Calculated properties

- LiAlC2N4 in Pnnm: r2SCAN magnetic moment 0.00 μB/atom
- Pb5Hg2Br10 in Amm2: r2SCAN+rVV10 volume 30.6 Å³/atom
- bismuth beryllium oxide Bi4Be3O3 in P321: r2SCAN+rVV10 formation energy -1.65 eV/atom
- K-Hg-Bi compound KHgBi in P63mc, spin polarization neglected: HSE06 theoretical band gap 0.00 eV
- BiHgAuS3 in Cc: r2SCAN+rVV10 density 7.65 g/cm³, energy above competing phases 103 meV/atom, cohesive energy 2.91 eV/atom
- Li2Mn3V2Cl12 in C2/m: PBE largest atomic moment 4.29 μB, magnetisation 0.00 T, lead of parallel spins over the best other order -31 meV per magnetic atom
- GdAl2 in P63/mmc: r2SCAN (remark: the magnetic order is undecided) magnetic moment 0.00 μB/atom [observed: GdAl2 (Fd-3m): saturation moment per atom 2.277 μB (pendulum magnetometer)]
- Ga2SeS2 in Cc: HSEsol formation energy -0.76 eV/atom
- H2SO4 in C2/c: r2SCAN+D4 formation energy -1.22 eV/atom [observed: H2SO4 (phase not stated): formation enthalpy -193.1 kcal/mol (from rhombic sulfur and gaseous elements)]
- scandium palladium copper silicide ScPdCuSi2 in I-4m2: r2SCAN magnetic moment 0.00 μB/atom
- AgAs2O6 in C2/m: HSE06 volume 11.0 Å³/atom
- CuLa3O5Cl in P4/nmm: r2SCAN+rVV10 density 6.30 g/cm³, energy above competing phases 4 meV/atom, cohesive energy 6.36 eV/atom